DFT results

We ran GLLB-SC on CuPt-ordered GaInP2 (R3m, #160) and found that its calculated lowest direct bandgap is 1.228 eV. Measurements on it find a band gap of 1.8 eV (spontaneously ordered sample, approximate value).
We ran PBE on a nanosheet of ZrHfSe2Te2 (uniaxial Δa/a_0 = +1%, with a the shortest lattice vector) and found that its DOS near E_F (about ±0.2 eV) is 0.158 states/eV per atom, its ΔE vs. the undeformed cell is 0.638 meV per atom and its σ_2D (uniaxial, tensile positive) is 0.421 N/m.
When TiO2 (titanium dioxide) (Pnma, #62) is calculated with PBEsol (remark: doubtful), the reciprocal of the direction-averaged inverse hole effective mass is 2.977 m0. In experiments on TiO2 (anatase, I41/amd), the hole mass is 0.8 m_e (298 K).
When CuCsI3 (P6_3/mmc, #194) is calculated with PET-OMat-S (machine-learned potential), the lowest zone-centre optic mode frequency (negative when imaginary) is -36.87 cm^-1.
When Zn3CdS4 (P3m1, #156) is calculated with B3LYP, the calculated VBM–CBM gap is 3.10 eV. Experimentally, Cd0.25Zn0.75S (alloy, P63mc) has a band gap of 3.2 eV (film, optical absorption).
When VTa3O10 (Pm, #6) is calculated with r2SCAN, the calculated VBM–CBM gap is 1.81 eV.
We ran PBE on a nanosheet of NbS2 (niobium disulfide) (+2% in-plane biaxial strain) and found that its work function Φ is 6.23 eV.
When a nanosheet of Hf2SSe3 is calculated with PBE, the VBM depth below vacuum is 5.68 eV.